compound	space group	system	functional	remark	result	observed
tetragonal AuMoZrHf	P4mm	with the lattice vectors of HfZrMoRh	r²SCAN	-	density of states N(E) averaged over approximately EF ± 0.2 eV 0.704 states/eV per atom; average electron speed at the Fermi level 4.502 10⁵ m/s; Drude plasma energy ħω_p averaged over directions 5.098 eV; basal-plane Drude plasma energy ħω_p 4.936 eV; Drude plasma energy ħω_p along the c axis 5.408 eV; direction-averaged ρλ 10.16 10⁻¹⁶ Ω m²	-
trigonal Cu3RbOSe	P3m1	-	HSE	-	ΔHf -0.65 eV atom⁻¹	-
monoclinic In2C3N6	C2/m	under uniaxial strain of -3% in the [100] direction	HSE	-	lattice parameter a 13.08 Å; lattice parameter b 3.754 Å; c 5.211 Å; ρ 4.539 g/cm3; mean nearest-neighbour distance 1.382 Å; shortest C nearest-neighbour distance 1.175 Å	-
Cu7Si	Fm-3m	+1% uniaxial strain along [110], other dimensions held	GFN1-xTB (tight binding)	without LO-TO splitting	highest phonon wavenumber at q = 0 (without LO–TO splitting) 162 cm-1	-
tetragonal Zn2NF	I41/amd	-	HSE	doubtful: it includes the strain energy of another functional's geometry	ΔHf -0.85 eV atom⁻¹	-
Bi2S3	R-3c	-	SevenNet-0 (machine-learned potential)	-	average volume per atom 28.1 Å3/atom	Bi2S3 (Pnma): volume 24.91 Å³/atom (diffraction)
monoclinic BaO4	P2/m	-	HSE06+D3(BJ)	doubtful: it includes the strain energy of another functional's geometry	ΔHf -0.95 eV atom⁻¹	-
rhombohedral Fe3Cd2Si	R-3m	ε_biax = +1.6% in the (0001) plane	LDA	-	density of states N(E) averaged over approximately EF ± 0.2 eV 0.811 states/eV per atom; spin polarisation in the vicinity of the Fermi level -53.08 %; maximum spin magnetic moment on a single atom 1.791 Bohr magnetons; direction-averaged in-plane stress σip (positive for tension) 4.316 GPa	-
rhombohedral AgCa2O6I	R3	under uniaxial strain of +1.5% in the [1-100] direction	GGA-PBEsol	-	E_strained − E_unstrained 0.953 meV per atom; uniaxial stress (tension positive) 1.433 GPa	-
orthorhombic PbF4	Fdd2	with the lattice vectors of ZrF4	r2SCAN0	-	theoretical band gap 4.79 eV	-
CsVOBrCl3	P1	-1% biaxial strain in the (100) plane	r²SCAN	-	longest Cl bond length in the first coordination shell 2.290 Å; strain perpendicular to the (100) plane 1.120 %	-
trigonal CGe2Si5	P3m1	applied [11-20]–[1-100] shear of +2.25%	GFN1-xTB (tight binding)	without LO-TO splitting	highest phonon wavenumber at q = 0 (without LO–TO splitting) 507 cm-1	-
ScNiGe	Pnma	-	r²SCAN	-	ΔHf -0.86 eV atom⁻¹	-
orthorhombic tridymite (SiO2)	C2221	ε_biax = +2% in the (100) plane	rigid-ion Morse (force field)	-	average volume per atom 15.9 Å3/atom	unstrained SiO2 (C2221): volume 15.08 Å³/atom (diffraction)
orthorhombic AlZn2Au3	Cmmm	external pressure of 7.5 GPa	LDA	-	density of states N(E) averaged over approximately EF ± 0.2 eV 0.211 states/eV per atom	-
trigonal AlVTi2C2	P3m1	with the lattice vectors of Ti2NbAlC2	GGA-PBEsol	doubtful	phonon-limited in-plane resistivity ρab at 300 K 31.18 μΩ cm; phonon-limited resistivity along the c axis at 300 K 154.0 μΩ cm; total EPC strength λ 0.259; average distance an electron travels between collisions at 300 K 9.175 nm	-
In2AlAsSb2	P3m1	-	HSE	-	theoretical band gap 0.17 eV	-
tetragonal ordered Sn0.25Ge0.125Si0.625	P-42m	under uniaxial strain of +4.5% in the [110] direction	GGA-PBEsol	-	average volume per atom 24.1 Å3/atom	-
tetragonal Zn4Au	I4/mmm	-	MACE-MPA-0 (machine-learned potential)	-	K0 80 GPa	-
monoclinic WSnO5	Cm	-	r²SCAN	-	ΔHf -1.96 eV atom⁻¹	-
monoclinic Au2Pt	C2/m	-	GGA-PBEsol	-	frequency of the lowest Γ-point optical mode (negative values denote imaginary frequencies) 79.08 cm-1	-
tetragonal Al2RuW	P4/mmm	-	HSE	-	density of states N(E) averaged over approximately EF ± 0.2 eV 0.548 states/eV per atom; average electron speed at the Fermi level 5.882 10⁵ m/s	-
cubic MoVNb2	Fm-3m	-	MACE-MPA-0 (machine-learned potential)	-	vL (polycrystal) 5.259 km/s; polycrystalline shear wave velocity 1.913 km/s; elastic Debye temperature θD 254.0 K	-
trigonal Sn2CaS3	P-3m1	-	PET-MAD-S 1.6 (machine-learned potential)	-	ΔHf -1.08 eV atom⁻¹	-
Mg4SiGeO8	P3m1	-	MACE-MPA-0 (machine-learned potential)	-	K0 107 GPa	-
tetragonal IrLaScSr2	P4/mmm	-	GGA-PBEsol	-	frequency of the lowest Γ-point optical mode (negative values denote imaginary frequencies) 51.70 cm-1	-
quartz-type GeO2	-	under uniaxial strain of -1.6% in the [1-100] direction	MACE-MPA-0+D3(BJ) (machine-learned potential)	-	average volume per atom 13.7 Å3/atom	unstrained GeO2 (P3121): volume 13.54 Å³/atom (298 K, diffraction)
orthorhombic IrAsTe	Pmn21	-	optB86b-vdW	-	frequency of the lowest Γ-point optical mode (negative values denote imaginary frequencies) 92.69 cm-1	-
α-GeTe	R3m	-	r2SCAN+rVV10	-	theoretical band gap 0.52 eV	optical gap 0.5 eV
cubic NiWTi2	Fm-3m	under uniaxial strain of +1.5% in the [001] direction	r²SCAN	-	frequency of the lowest Γ-point optical mode (negative values denote imaginary frequencies) 186.2 cm-1	-
chalcopyrite Ga0.5Al0.5As	-	-	HSE	doubtful: it includes the strain energy of another functional's geometry	total-energy difference E − E_R3m 1.11 meV per atom	-
tetragonal V3NbSc4Si4	I-42m	-	BEEF-vdW	doubtful: the cell isn't fully relaxed	total magnetic moment per atom 0.17 μB/atom	-